ordered GaP0.5As0.5 [Pmn2_1] by HSE06@PBE -> computed energy band gap 1.51 eV; vs experiment: GaP0.5As0.5 (alloy, F-43m): band gap 2.0 eV (300 K)